First-principles data

BaGeMoO6 in P312
functional: PET-MAD-S 1.6 (machine-learned potential)
volume per atom: 14.5 Å³/atom

ZrTiSi2 in Pmm2
functional: PET-OMAD-S (machine-learned potential)
remark: doubtful
volume per atom: 15.8 Å³/atom

HfNb2TiO8 in Cmm2
functional: GGA-PBEsol
volume per atom: 11.6 Å³/atom

La3Ti2AlO9 in P4/mmm, P = 16 GPa
functional: PET-OMat-S (machine-learned potential)
volume per atom: 11.1 Å³/atom

C5Si in P3m1, biaxially strained by -1.5% in the (0001) plane
functional: GGA-PBEsol
volume per atom: 7.0 Å³/atom

SrCdAsI in Pmm2
functional: PBE+D3(BJ)
volume per atom: 41.0 Å³/atom

In3GaS4 in Cm
functional: PET-OMAD-S+D3(BJ) (machine-learned potential)
volume per atom: 23.4 Å³/atom

GeSi3 in P3m1, biaxially strained by -1.5% in the (0001) plane
functional: GGA-PBE
volume per atom: 20.7 Å³/atom

Sn4SiSe10 in P-3m1
functional: PBE+D3(BJ)
volume per atom: 24.5 Å³/atom

cubic BaZrO3 in Pm-3m, biaxially strained by +3% in the (001) plane
functional: MACE-MPA-0 (machine-learned potential)
volume per atom: 16.1 Å³/atom
experiment: unstrained BaZrO3 (Pm-3m): volume = 14.73 Å³/atom (diffraction)

Hf2ZrMoN4 in P4mm, at 4 GPa
functional: MACE-MPA-0 (machine-learned potential)
volume per atom: 11.4 Å³/atom

Al5NP3As in Cm
functional: GGA-PBE
volume per atom: 18.8 Å³/atom

WMoTe4 in P-6m2, biaxially strained by +1% in the (0001) plane
functional: optB88-vdW
volume per atom: 27.3 Å³/atom

PtNi3GeSi3 in Pm, biaxially strained by +2% in the (001) plane
functional: GGA-PBEsol
volume per atom: 13.2 Å³/atom

PbBi2HfO6 in Pmm2
functional: SevenNet-0 (machine-learned potential)
volume per atom: 17.8 Å³/atom

GaAlP2 in P-4m2, biaxially strained by +2% in the (001) plane
functional: GFN1-xTB (tight binding)
volume per atom: 22.3 Å³/atom

TiSnS2Se2 in P3m1
functional: MACE-MPA-0+D3(BJ) (machine-learned potential)
volume per atom: 22.3 Å³/atom

BaCd4La in F-43m
functional: GGA-PBEsol
volume per atom: 26.7 Å³/atom

wurtzite AlN in P63mc
functional: LAK
volume per atom: 10.5 Å³/atom
experiment: volume = 10.43 Å³/atom (diffraction)

MoCoNiSi6 in P3m1, P = 4.5 GPa
functional: GGA-PBEsol
volume per atom: 13.3 Å³/atom

rock-salt CaS in Fm-3m
functional: GGA-PBE
volume per atom: 23.4 Å³/atom
experiment: volume = 23.03 Å³/atom (diffraction)

Ga3PSb2 in Imm2, -2.4% biaxial strain in the (010) plane
functional: GGA-PBEsol
volume per atom: 24.6 Å³/atom

ZrPtSi2 in Pmn21, biaxially strained by +1.5% in the (001) plane
functional: LDA
volume per atom: 15.5 Å³/atom

L12 NbZn3
functional: GGA-PBEsol
volume per atom: 14.6 Å³/atom
experiment: volume = 15.22 Å³/atom (diffraction)